Simulation summary

Ti2MoP2 (P4/mbm) by PET-OMAD-S (machine-learned potential) => V/N 14 Å^3/atom
MgPt3O8 (R-3m) by rVV10 => V/N 12 Å^3/atom
CaBiSbO4 (Cm) by PBEsol => V/N 16 Å^3/atom
La2Fe2P2N (C2/m) by r2SCAN => V/N 17 Å^3/atom
V4C2PS (P-6m2) by PBEsol => V/N 11 Å^3/atom
Mg3Y4Ru2 (P2/m) by SevenNet-0 (machine-learned potential) => V/N 26 Å^3/atom
NiIn3AuAg (I4/mmm) by r2SCAN => V/N 19 Å^3/atom
Mg2CoSn (P63/mmc) by r2SCAN => V/N 18 Å^3/atom
Li3MgO (R-3m) by PBEsol => V/N 14 Å^3/atom
MgTiTa (P4/nmm) by PET-MAD-S 1.6 (machine-learned potential) (remark: doubtful: it relaxed to a cell whose proportions differ from the given one's by over 8%) => V/N 19 Å^3/atom
Ni2Al (Pnma) by EAM (force field) => V/N 13 Å^3/atom
Cs2CeBr6 (P-3m1) by SevenNet-l3i5 (machine-learned potential) => V/N 41 Å^3/atom
Y4Zr3O12 (R-3) by r2SCAN => V/N 13 Å^3/atom
La3Ag2Al4 (C2/m) by r2SCAN => V/N 24 Å^3/atom
Ba3Sr3Ge2O2 (R-3m) by AM05 => V/N 28 Å^3/atom
Ir2Ni2Cu2AlGa5 (I4mm) by SevenNet-0 (machine-learned potential) (remark: doubtful: it relaxed to a cell whose proportions differ from the given one's by over 8%) => V/N 14 Å^3/atom
Sr4Au4BiSb (P4/m) by PET-MAD-S 1.6 (machine-learned potential) => V/N 28 Å^3/atom
Ba3SrNb2O9 (P-3m1) by PBEsol => V/N 15 Å^3/atom; vs observed: Ba3SrNb2O9 (P63/mmc): volume 16.33 Å³/atom (diffraction)
VWAsP (Pmn21) by SevenNet-0 (machine-learned potential) => V/N 15 Å^3/atom
Ba3Sr2CaO6 (C2) by HSE06 => V/N 19 Å^3/atom
LaPtI (P-3m1) by vdW-DF-cx => V/N 32 Å^3/atom
NbWPtAl3 (R3m) by HSE06 => V/N 15 Å^3/atom
CoRuP2 (P21/m) by r2SCAN => V/N 13 Å^3/atom
VIrGa (P-62m) by PET-OMat-S (machine-learned potential) => V/N 14 Å^3/atom
VPd (P4/nmm) by MEAM (force field) (remark: doubtful: it relaxed to a cell whose proportions differ from the given one's by over 8%) => V/N 14 Å^3/atom
CoGeTe (Pbca) by r2SCAN => V/N 18 Å^3/atom
Cs2Mg2Zn6As5P (Fmm2) by r2SCAN => V/N 24 Å^3/atom
MgNi5As2 (C2/m) by HSE06 => V/N 13 Å^3/atom
AgSnSb (P3m1) by optB88-vdW => V/N 26 Å^3/atom
K2HgTe2 (C2/m) by MACE-MPA-0+D3(BJ) (machine-learned potential) => V/N 42 Å^3/atom
Cr12GaSn2 (I4/m) by r2SCAN => V/N 13 Å^3/atom
AgZnGaTe3 (P1) by PBEsol => V/N 29 Å^3/atom